Computed values

When Cu2PdBr4 (space group #124) is calculated with r2SCAN+rVV10, the theoretical band gap is 0.00 eV.

We ran r2SCANh on Sr2(SeO3)(SeO4) (space group #11) and found that its theoretical least direct gap is 5.60 eV, its density is 4.52 g/cm³ and its energy above competing phases is 40 meV/atom.

When NaBrF2 (space group R-3m) is calculated with GGA-PBE, the volume is 19.4 Å³ per atom.

We ran r²SCAN on scheelite-type potassium perruthenate and found that its theoretical least direct gap is 0.39 eV.

We ran r2SCAN+U on CaMn2PtO6 (space group #65) and found that its density is 6.72 g/cm³ and its states at Fermi level is 0.177 per eV per atom.

We ran r²SCAN on MgSn2F6 (space group #146) and found that its electronic permittivity by r2SCAN is 2.79.

We ran GGA-PBE on B2 ScPt (space group Pm-3m) and found that its volume is 18.0 Å³ per atom. When it is measured, the volume is 17.48 Å³/atom (diffraction).

When CoVO3 (space group #9) is calculated with r2SCAN linear response, the Curie-Weiss temperature by linear response is -120 K. As measured, CoVO3 (triclinic distorted ilmenite, P-1) has a Curie-Weiss temperature of -22 K (dc susceptibility).

We ran r2SCAN+rVV10 on HgBrF (space group P4/nmm) and found that its magnetic moment is 0.00 μB per atom.

We ran r²SCAN on TlNi3AlO8 (space group #166) and found that its formation energy is -1.38 eV per atom.

When LiIrO3 (space group #15) is calculated with r²SCAN, the largest atomic moment is 0.76 μB, the magnetisation is 0.00 T and the lead of parallel spins over the best other order is -9.4 meV per magnetic atom.

We ran r²SCAN on SrB2O3F2 (space group #4) and found that its formation energy is -3.19 eV per atom.